First-principles data

Calculations on InGaTe2 [P-3m1] with r2SCAN+rVV10 yield a heat of formation of -0.40 eV atom⁻¹.
Experiment gives Sr2CeIrO6 (P21/c) a band gap of 0.3 eV (activation fit to high-temperature resistivity). With r2SCAN+U, we obtain for double perovskite Sr2CeIrO6 a theoretical band gap of 0.00 eV.
Calculations on BaBr2 [P-3m1] with HSE06 yield a theoretical band gap of 5.45 eV.
Calculations on a (10-11) slab of La2NS [P6_3/mmc] with r2SCAN yield a γ_surf of 0.90 J/m².
With evGW0, we obtain for (NO)2(S2O7) [C2/c] a theoretical band gap of 5.01 eV.
With r2SCAN, we obtain for KSc2NbS4 [P2/c] a highest magnetic moment on any atom of 1.03 μ_B, a magnetisation μ_0M of 0.00 T, a magnitude of the spin polarization at the Fermi level of 0.00 % and a ferromagnetic stabilization energy relative to the lowest competing magnetic order of -143 meV per magnetic atom.
With r2SCAN, we obtain for MnCo6Al5 [P-3m1] (remark: the magnetic order is undecided) a highest magnetic moment on any atom of 3.22 μ_B, a magnetisation μ_0M of 0.00 T, a magnitude of the spin polarization at the Fermi level of 0.00 % and a ferromagnetic stabilization energy relative to the lowest competing magnetic order of -2.9 meV per magnetic atom.
Calculations on Zn2Ga2S5 [C2] with r2SCAN yield a bulk modulus B of 50 GPa.
Calculations on a (100) slab of Cs2Cd3S4 [Pnma] with r2SCAN+rVV10 yield a VBM depth below vacuum of 3.22 eV.
Calculations on Tl4PbU3O12 [Im-3m] with r2SCAN yield a modulus of rigidity (G) of 43 GPa and a tensile modulus of 114 GPa.
Calculations on CsPb26Se26F [R3m] with HSEsol yield a net spin moment of 0.00 μ_B/atom.
Calculations on a (001) slab of Cd7Zn2S8Cl2 [P-4m2] with r2SCAN+rVV10 yield a semi-local DFT ionization potential (IP) of 7.17 eV and a semilocal EA of 5.34 eV.
Experimentally, Bi2Te3 (R-3m) has a formation enthalpy of -79.21 kJ/mol (powder, 298 K, EMF of concentration cells). With optB86b-vdW, we obtain for Bi2Te3 [P-31c] a heat of formation of -0.20 eV atom⁻¹.
Calculations on Rb4InHf2ZrSbO12 [P3m1] with G₀W₀@r2SCAN (with r2SCAN's spin-orbit coupling added) yield a smallest direct bandgap in single-shot GW (G₀W₀) with spin–orbit effects of 5.36 eV and a theoretical E_g,dir − E_g (G0W0+SOC) of 0.00 eV.
With PBEsol, we obtain for a (001) slab of BaSrScGaSnO3 [P4/nmm] a work function of 1.23 eV.
With r2SCAN+rVV10, we obtain for Mg20Sb13 [C2/m] a volume of 28.7 Å³ per atom.
With r2SCAN, we obtain for TiV2C [Cmcm] a bulk modulus B of 226 GPa.
With r2SCAN, we obtain for the (001) surface of Sm4RhSn4 [Pnma] a γ_surf of 1.11 J/m².
Calculations on Li23Zr12N23 [P1] with r2SCAN yield a heat of formation of -1.28 eV atom⁻¹.
Calculations on CaMgW2O8 [C2/m] with HSE06 yield a net spin moment of 0.00 μ_B/atom.
Measurements on CuO (C2/c) find an ionisation energy of 5.3 eV. With r2SCAN+U+rVV10, we obtain for a (001) slab of CuO [P-1] a VBM depth below vacuum of 5.50 eV.
Calculations on a (01-11) slab of ZnH(OH) [P3m1] with r2SCAN+rVV10 yield a γ_surf of 0.48 J/m².
Calculations on Mg11Cd6InSe6S12 [P1] with r2SCAN yield a heat of formation of -1.25 eV atom⁻¹.
Calculations on ZnAl2SnN4 [I-4] with HSE06 yield a theoretical band gap of 3.03 eV.